1. Bi2Al2Cr2O9 (P2): r²SCAN calculated least direct gap 0.86 eV
2. niobium palladium phosphide NbPdP (Pnma, No. 62): r²SCAN shear modulus 60 GPa, Young's modulus 162 GPa
3. lithium yttrium bromide LiYBr2 (P63/mmc, No. 194): r²SCAN density 4.62 g/cm³, cohesive energy 3.53 eV/atom
4. BiZnO2Cl (P4mm, No. 99): r²SCAN net moment 0.00 μB/atom
5. TiICl2 (P-1, No. 2): r2SCAN+U density 3.23 g/cm³, energy above competing phases 4 meV/atom
6. (H3O)IO3 (R3c): r2SCAN+D4 net moment 0.00 μB/atom
7. zavaritskite (BiOF) (P4/nmm): HSE06 calculated least direct gap 4.53 eV; vs observed: band gap = 3.4 eV
8. GeI2 (germanium diiodide) (P41212, No. 92): HSE06 calculated band gap 1.74 eV; vs observed: GeI2 (P-3m1): band gap = 2.59 eV (optical measurement)
9. silver cobalt chromium oxide Ag2CoCrO4 (P-3m1, No. 164): r2SCAN+U density 7.11 g/cm³, energy above competing phases 9 meV/atom
10. calcium vanadium oxide Ca2VO4 (P-1, No. 2): r2SCAN+U energy of formation -3.03 eV/atom
11. β-Ca3Al2N4: r²SCAN energy of formation -1.33 eV/atom
12. K2SeBr6 (potassium hexabromoselenate) (Fm-3m, No. 225): DD-RSH-CAM with spin-orbit coupling calculated band gap 2.92 eV
13. lithium ruthenium oxide Li3RuO4 (P2/c, No. 13): r²SCAN largest atomic moment 1.44 μB, magnetisation 0.00 T, lead of parallel spins over the best other order -28 meV per magnetic atom
14. ErBi2O4Br (P4/mmm): r2SCAN+rVV10 volume 16.9 Å³/atom; vs observed: volume = 17.02 Å³/atom (diffraction)
15. ruthenium rhodium gallium germanide RuRhGaGe2 (Pcca, No. 54): r²SCAN net moment 0.00 μB/atom
16. lithium barium phosphide LiBaP (P-6m2, No. 187): r²SCAN net moment 0.00 μB/atom